crystal	space group	case	theory	remark	mean atomic volume [Å³ per atom]	experiment
Pt	Fm-3m, no. 225	(111) in-plane biaxial strain of -1.2%	PET-OMAD-S (machine-learned potential)	-	14.9	unstrained Pt (Fm-3m): volume 15.09 Å³/atom (diffraction)
Ni4SiGe3	Pm	+2% biaxial strain in the (001) plane	PET-OMAD-S (machine-learned potential)	-	13.0	-
Hf2SSe3	P3m1, no. 156	-	PBE+D3(BJ)	-	23.6	-
ZrTaNb2N4	Pmm2, no. 25	-	r²SCAN	-	11.0	-
Mn2CoNi	Pmmm, no. 47	(100) in-plane biaxial strain of +1.5%	PBE	-	11.5	-
Mn6PtAl2	P-62m, no. 189	pressure: 10 GPa	PET-OMat-S (machine-learned potential)	-	11.9	-
BN	F-43m, no. 216	pressure: 4.5 GPa	PBE	-	5.9	BN (F-43m) at ambient pressure: volume 5.91 Å³/atom (diffraction)
LiFeAs2O7	C2, no. 5	-	PET-OMat-S (machine-learned potential)	-	12.2	-
SiGe	Pmma	+2.4% biaxial strain in the (100) plane	GFN1-xTB (tight binding)	-	23.9	-
SrMn2Ge2O8	P1, no. 1	-	PBE+U	-	14.6	-
CSi3	R3m, no. 160	-	GFN1-xTB (tight binding)	-	16.3	-
Zr2TiNiSi4	Pm, no. 6	-2% strain applied along the [010] axis	PBE	-	15.5	-
4H-SiC	P63mc, no. 186	P63mc starting geometry (form 1)	rSCAN	-	10.3	SiC (R3m): volume 10.34 Å³/atom (diffraction)
Nb2Se5	Pmmn, no. 59	-	PBEsol	-	29.1	-
In4PBi3	Amm2, no. 38	-	LDA	-	26.3	-
Ca2SnSb	Amm2, no. 38	(010) in-plane biaxial strain of +0.8%	LDA	-	28.2	-
YIn2N3	P-3m1, no. 164	-	PET-OMAD-S (machine-learned potential)	-	13.1	-
NbSSe	P3m1, no. 156	-	LDA	-	19.6	-
GeSiO4	P-3m1, no. 164	pressure: 4 GPa	PBE	-	18.6	-
Sr3Hf3Al16	C2/m	-	PBE	-	20.7	-
EuSnNSb	P3m1, no. 156	-	SevenNet-0 (machine-learned potential)	doubtful: it relaxed to a cell whose proportions differ from the given one's by over 8%	24.4	-
1T-VTe2	-	-	PBE+D3(BJ)	-	23.4	VTe2 (C2/m): volume 24.47 Å³/atom (diffraction)
Cd2SeTe	R-3m, no. 166	-	PBEsol	-	24.8	-
B2 LuHg	-	-	MACE-MPA-0 (machine-learned potential)	-	24.2	volume 23.46 Å³/atom (diffraction)